| Formula | Space group | System | Functional | Remark | Result | experimental value |
|---|---|---|---|---|---|---|
| CdGeSeTe | P3m1 | - | rVV10 | - | N(E) within ~0.2 eV of E_F 0.354 states/eV per atom | - |
| ZrVSi | P4/nmm | - | DFT (r2SCAN) | - | density 5.777 g cm⁻³; mean NN distance 2.609 angstrom; length of lattice vector a 3.679 angstrom; c-axis lattice parameter 7.232 angstrom; average Zr-site bond length (5 nearest neighbors) 2.760 angstrom | a = 3.695, c = 7.212 Å (diffraction) |
| BeGePAs | I212121 | - | HSE03 | - | K_0 84 GPa | - |
| HfSn3S3Se5 | P3m1 | - | rVV10 | without LO-TO splitting | ω_max(Γ) 297 cm^-1 | - |
| Hf4AgC2S | P-6m2 | - | optB88-vdW | - | formation energy -1.02 eV/atom | - |
| KMgCdInSe2S2 | C2 | - | MACE-MPA-0 (machine-learned potential) | - | volume 29.3 Å3/atom | - |
| Pb2HfTiO6 | R3 | - | hybrid DFT (HSE06) | - | calculated direct band gap 3.999 eV | - |
| Nb3Mo2WRu3Ni3 | P-1 | - | DFT (r2SCAN) | - | formation energy -0.09 eV/atom | - |
| Mg3Hg3Se2S4 | Cm | - | hybrid DFT (HSE06) | - | average Mg-site bond length (4 nearest neighbors) 2.515 angstrom | - |
| Ba2CdH6 | Fm-3m | - | vdW-DF3-opt2 | without LO-TO splitting | ω_max(Γ) 1190 cm^-1 | - |
| MgZr3 | I4/mmm | +1.5% isotropic strain within the (001) plane | DFT (PBEsol) | - | E(ε) − E(0) 4.285 meV per atom; average in-plane stress (tensile positive) 2.086 GPa | - |
| PtS2 | P6_3mc | - | rVV10 | - | minimum optical phonon frequency ω_min at the Γ point (imaginary modes negative) 27.42 cm^-1 | - |